Calculated properties

Formula & Space group & Case & Method & Remark & Result & measured \\
\hline
InAg$_5$ & C2/m & - & r2SCAN & - & calculated VBM–CBM gap 0.00 eV & - \\
In3GaN2As2 & P3m1 & - & r2SCAN & - & calculated density 6.097 g cm⁻³; mean NN distance 2.268 Å; a-axis lattice constant 3.830 Å; length of lattice vector c 12.69 Å; average N-site bond length (4 nearest neighbors) 2.251 Å & - \\
ordered MgSe$_{0.25}$Te$_{0.75}$ & Pmn2$_1$ & - & HSE06 & - & calculated VBM–CBM gap 3.28 eV & - \\
Zn$_4$Si & I4/m & - & r2SCAN & - & formation enthalpy 0.19 eV/atom & - \\
Ga$_2$Rh$_3$Ca & P6/mmm & - & mBEEF & doubtful & DOS within ~0.2 eV of E$_F$ 0.488 states/eV per atom & - \\
RhLa$_2$ & R$\bar{3}$m & - & r2SCAN & doubtful: it relaxed to a cell whose proportions differ from the given one's by over 8% & formation enthalpy -0.62 eV/atom & - \\
bismuth indate (BiInO$_3$) & R3c & - & BEEF-vdW & - & average volume per atom 15.2 Å^3/atom & BiInO3 (Pna21): volume 13.99 Å³/atom (diffraction) \\
InPd & Pm$\bar{3}$m & - & mBEEF & - & average volume per atom 17.2 Å^3/atom & - \\
PoAl$_2$S$_4$ & I4/m & - & PBEsol & - & elastic tensor component C$_{33}$ 99.59 GPa; elastic tensor component C$_{44}$ 18.92 GPa; VRH Poisson's ratio 0.126; longitudinal wave velocity of the polycrystalline aggregate 3.553 km s⁻¹; polycrystalline shear wave velocity 2.324 km s⁻¹; elastic-constant Debye temperature T$_D$ 265.9 K & - \\
CdLiPSe$_4$ & I$\bar{4}$ & - & BEEF-vdW & doubtful & average electron effective mass 1.48 m_e & - \\
VPd & Pmma & - & MACE-MPA-0 (machine-learned potential) & - & average volume per atom 14.3 Å^3/atom & - \\
CaH$_4$O$_2$Br$_2$ & C2/m & - & PBEsol & without LO-TO splitting & highest-frequency Γ mode without LO–TO splitting 3415 cm⁻¹ & - \\
LaOH & F$\bar{4}$3m & - & HSE12 & - & average volume per atom 15.0 Å^3/atom & - \\
LaRu2Si2N & I4/mmm & +3% uniaxial strain along [110] & optB88-vdW & - & DOS within ~0.2 eV of E$_F$ 0.230 states/eV per atom; energy relative to the unstrained structure 7.559 meV/atom; uniaxial tensile stress (negative in compression) 5.084 GPa & - \\
WTiS$_2$Te$_2$ & P$\bar{6}$m2 & -2% uniaxial strain along [11-20] & r²SCAN+rVV10 & doubtful & magnetic moment per atom 0.04 μB per atom & - \\
NbInMg$_2$O$_6$ & R3 & - & HSE06 & - & average volume per atom 11.2 Å^3/atom & - \\
Ga$_2$CaSiN$_4$ & I$\bar{4}$2m & at 12 GPa & r2SCAN & - & ΔV/V$_0$ -7.631 % & - \\
CrTiAg$_2$S$_4$ & P2/m & - & r2SCAN & doubtful & calculated VBM–CBM gap 0.00 eV & - \\
YC$_8$ & P6/mmm & - & PBEsol & - & average volume per atom 10.2 Å^3/atom & - \\
Sn$_3$Hf$_2$S$_4$Se$_6$ & P3m1 & - & PET-OMat-S+D3(BJ) (machine-learned potential) & - & shear modulus (VRH average) 18.83 GPa; Young's modulus (Voigt–Reuss–Hill average) 48.11 GPa; elastic tensor component C$_{11}$ 118.1 GPa; elastic tensor component C$_{12}$ 31.97 GPa; elastic tensor component C$_{13}$ 14.02 GPa; elastic tensor component C$_{33}$ 33.30 GPa & - \\
Ti5Al2 & C2/m & at 6 GPa & EAM (force field) & without LO-TO splitting & highest-frequency Γ mode without LO–TO splitting 297 cm⁻¹ & - \\
AgYSSe & Cmm2 & +2.25% uniaxial strain along [010], other dimensions held & r²SCANh & - & calculated lowest direct bandgap 1.895 eV & - \\
MgCu2SiSe4 & Pmn21 & +4.5% shear strain between [010] and [100] & r2SCAN & - & static k value 9.0 & - \\
CdAlSiN3 & P21 & +3% biaxial strain in the (100) plane, other dimensions held & r2SCAN & - & softest optical mode frequency at q = 0 (negative if unstable) 106.0 cm⁻¹ & - \\
PtRu & P4/mmm & - & LDA & - & average volume per atom 13.9 Å^3/atom & - \\
Zn$_2$MgAs$_2$ & P$\bar{3}$m1 & - & WC & doubtful: the gap is so narrow that the bands may be crossed or inverted & calculated VBM–CBM gap 0.03 eV & - \\
VRbOBr$_2$Cl$_2$ & C2 & - & B1WC & - & calculated VBM–CBM gap 2.01 eV & - \\
ordered Sn$_{0.25}$Si$_{0.75}$ & Pmmn & -4.5% uniaxial strain along [010], other dimensions held & HSE06 & - & calculated lowest direct bandgap 0.712 eV & - \\
CsFrAt$_2$ & P4/mmm & +1.6% biaxial strain in the (001) plane & PBEsol & - & average volume per atom 51.3 Å^3/atom & - \\
ordered Hf$_{0.5}$Zr$_{0.5}$N & P6$_3$/mmc & - & PBEsol & - & bulk elastic modulus 270 GPa & - \\
Hg$_4$SnSe$_2$Te$_3$ & R3m & - & PBEsol & - & softest optical mode frequency at q = 0 (negative if unstable) 22.33 cm⁻¹ & - \\
Al$_2$CaC$_2$ & P$\bar{3}$m1 & - & PBEsol & - & static k value 19.6 & - \\